rhombohedral AlFeBi2O6 [R3], +1% [0001] uniaxial strain by PW91 (remark: doubtful) => electron effective mass 7.65 m_0
rhombohedral Pt2KS3 [R-3m] by r²SCAN => unit-cell edge length a 7.089 angstrom, cell parameter along the c axis 19.19 angstrom, mass density 6.269 g/cm^3, average nearest-neighbor distance 2.505 angstrom; vs observed: a = 7.01, c = 19.14 Å (diffraction); Pt2KS3 (phase not stated): density = 6.44 g/cm³ (288 K)
tetragonal CoBe12 [I4/mmm] by PET-OMat-S (machine-learned potential) => ΔHf -0.07 eV/atom
monoclinic PtSnSSe3 [Pm] by rev-vdW-DF2 => unit-cell edge length a 6.518 angstrom, cell length b 3.782 angstrom, cell parameter along the c axis 11.09 angstrom, mass density 7.083 g/cm^3, average nearest-neighbor distance 2.519 angstrom, lattice parameter β (conventional cell) 91.20 °
trigonal Cu2NiCo2 [P3m1], +1.5% [0001] uniaxial strain by PET-OMat-S (machine-learned potential) => energy difference ΔE with respect to the unstrained lattice 1.971 meV atom⁻¹, stress along the uniaxial loading direction (positive for tension) 3.742 GPa
trigonal Zn2Cd4S3Se3 [P3m1] by MACE-MPA-0 (machine-learned potential) => ΔHf -0.65 eV/atom
rhombohedral InB2P3 [R3], +2% (11-20) biaxial strain by PBE (remark: doubtful: the gap is so narrow that the bands may be inverted) => electron effective mass 0.41 m_0
monoclinic TiHfI8 [P2], +1% [100] uniaxial strain by HSE06 => calculated bandgap energy 1.86 eV
beta-AlLi [Fd-3m], -2% (111) biaxial strain by MACE-MPA-0 (machine-learned potential) => lowest ω_opt(Γ) (< 0 if imaginary) 256.2 cm⁻¹
orthorhombic Cd2OFCl [Cmme] by SevenNet-l3i5 (machine-learned potential) => VRH shear modulus G 6.75 GPa, modulus of elasticity (Hill average) 19.09 GPa, VRH Poisson's ratio 0.415, polycrystalline longitudinal sound velocity 3.379 km/s, speed of sound (shear waves, polycrystal) 1.287 km/s, Debye temperature derived from elastic moduli 150.5 K
hexagonal Lu2BeP2S [P-6m2] by PET-MAD-S 1.6+D3(BJ) (machine-learned potential) (remark: without LO-TO splitting) => top zone-centre optical mode 919 cm⁻¹
YGa3O6 [R3], -3% biaxial strain in the (0001) plane, other dimensions held by MACE-MPA-0 (machine-learned potential) => energy difference ΔE with respect to the unstrained lattice 29.20 meV atom⁻¹, average in-plane stress (σxx + σyy)/2 (tensile > 0) -15.03 GPa